DFT results

| formula | symmetry | case | expt. | theory | remark | result |
|---|---|---|---|---|---|---|
| rhombohedral Mn2NiO6Sn | R3 | +1.5% biaxial strain parallel to (0001) | - | MS2 | - | maximum site-projected spin moment 4.105 μB |
| cubic Ca3Pb | Pm-3m | - | - | LDA | - | cell volume per atom 29.4 Å^3/atom |
| cubic S2Ta | Pa-3 | - | - | r2SCAN | - | density of electronic states g(E) within roughly 0.4 eV on either side of the Fermi level 0.788 states/eV per atom |
| SnPbGe2 | Pmm2 | -2.4% biaxial strain in the (100) plane | - | r2SCAN | - | wavenumber of the lowest-lying optical phonon at the Brillouin zone centre (negative if imaginary) 27.62 cm^-1 |
| cubic Be4S3Se | P-43m | - | - | PBEsol | - | cell volume per atom 14.8 Å^3/atom |
| tetragonal Ba4O12SbScTa2 | P4/mmm | under uniaxial strain of -2% in the [110] direction | - | PBEsol | - | cell volume per atom 14.1 Å^3/atom |
| hexagonal GeSi | P6_3/mmc | - | - | LDA | - | density of electronic states g(E) within roughly 0.2 eV on either side of the Fermi level 0.362 states/eV per atom; ⟨vF⟩ 11.13 10⁵ m/s; energy relative to the R-3m phase 274.9 meV atom⁻¹ |
| tetragonal N3TiW2 | I4/mmm | - | - | PBEsol | - | heat of formation -0.64 eV per atom |
| orthorhombic BiO6Pb2Ta | Pmna | - | - | MACE-MPA-0 (machine-learned potential) | - | wavenumber of the lowest-lying optical phonon at the Brillouin zone centre (negative if imaginary) -180.5 cm^-1 |
| HfSnO4 | P-4m2 | - | - | optB88-vdW | without LO-TO splitting | top zone-centre optical mode 663 cm^-1 |
| hexagonal MoN2Zr | P-6m2 | under uniaxial strain of -0.5% in the [1-100] direction | - | PET-OMAD-S (machine-learned potential) | - | cell volume per atom 10.7 Å^3/atom |
| tetragonal PbTe2Zn | P-4m2 | - | - | PBEsol+U | - | static dielectric constant ε0 14.1 |
| Al2S3 | R-3c | - | Al2S3 (wurtzite): band gap = 4.1 eV (298 K) | PBE | - | calculated energy band gap 2.47 eV |
| orthorhombic AlGa2InSb4 | Pmm2 | under 2 GPa | - | r2SCAN | - | unit-cell edge length a 4.363 angstrom; cell parameter along the b axis 4.367 angstrom; c-axis length 12.36 angstrom; calculated density 5.419 g/cm³; average nearest-neighbor distance 2.656 angstrom; shortest Ga nearest-neighbour distance 2.636 angstrom |
| tetragonal AlGaN2 | P4/mmm | - | - | PBEsol | - | C33 398.5 GPa; C44 254.4 GPa |
| wurtzite InSb | P63mc | +2% biaxial strain in the (10-10) plane, other dimensions held | - | PBE | - | E_strained − E_unstrained 7.471 meV atom⁻¹; average in-plane stress (σxx + σyy)/2 (tensile > 0) 1.587 GPa |
| D03 Cu3Al | Fm-3m | - | - | LDA | - | wavenumber of the lowest-lying optical phonon at the Brillouin zone centre (negative if imaginary) 164.3 cm^-1 |
| monoclinic AsGa6P2Sb3 | Pm | - | - | PET-MAD-S 1.6 (machine-learned potential) | - | heat of formation -0.30 eV per atom |
| InBPSb | Pmm2 | - | - | MACE-MPA-0 (machine-learned potential) | - | cell volume per atom 21.3 Å^3/atom |
| cubic BaHf2O6Sr | Fm-3m | - | - | PBEsol | doubtful | directional harmonic mean hole mass ⟨1/mh*⟩⁻¹ 1.252 m_0 |
| alpha-AlLiO2 | R-3m | under uniaxial strain of +0.8% in the [1-100] direction | - | CHGNet 0.3.0+D3(BJ) (machine-learned potential) | - | wavenumber of the lowest-lying optical phonon at the Brillouin zone centre (negative if imaginary) 261.9 cm^-1 |
| orthorhombic CrNiO4 | Cmcm | under uniaxial strain of +1% in the [100] direction | unstrained CrNiO4 (Cmcm): volume = 11.57 Å³/atom (diffraction) | PBEsol | - | cell volume per atom 11.1 Å^3/atom |
| trigonal MgO3Zn2 | P3m1 | - | MgO3Zn2 (alloy, P63mc): band gap = 3.99 eV (film, optical transmission) | LDA | - | calculated energy band gap 1.18 eV |
| monoclinic InN6Sc5 | P2/m | - | - | r2SCAN | doubtful | one-third of the trace of the high-frequency dielectric tensor 8.924; polarization-averaged long-wavelength refractive index 2.987 |
| monoclinic CHf2O6 | C2 | - | - | revPBE | - | calculated energy band gap 4.01 eV |
| triclinic GeSi4Sn | P-1 | under uniaxial strain of -1.5% in the [010] direction | - | PBEsol | - | unit-cell edge length a 6.902 angstrom; cell parameter along the b axis 6.806 angstrom; c-axis length 6.940 angstrom; calculated density 3.767 g/cm³; average nearest-neighbor distance 2.384 angstrom; shortest Ge nearest-neighbour distance 2.382 angstrom |
| trigonal N2NbV | P3m1 | - | - | WC | - | calculated energy band gap 0.00 eV |
| tetragonal GeHfO4 | P-4m2 | - | - | PBEsol | doubtful | directional harmonic mean hole mass ⟨1/mh*⟩⁻¹ 1.665 m_0 |
| high quartz (O2Si) | - | uniaxially strained by -3.6% along [1-100], zero transverse strain | - | Vashishta (force field) | - | E_strained − E_unstrained 4.686 meV atom⁻¹; uniaxial stress (tension positive) -3.119 GPa |
| hexagonal Ge3Ti5 | P6_3/mcm | under uniaxial strain of +3% in the [0001] direction | unstrained Ge3Ti5 (P63/mcm): volume = 16.06 Å³/atom (diffraction) | SevenNet-0 (machine-learned potential) | - | cell volume per atom 16.5 Å^3/atom |
| rhombohedral MoS8W3 | R3m | -0.75% biaxial strain parallel to (0001) | - | PBE+D3(BJ) | - | strain component in the direction normal to (0001) 0.386 % |
| trigonal Ga4Se3Te | P-3m1 | P-3m1 configuration, 0% heteroatomic pairs | - | PBE+D3(BJ) | - | calculated energy band gap 0.55 eV |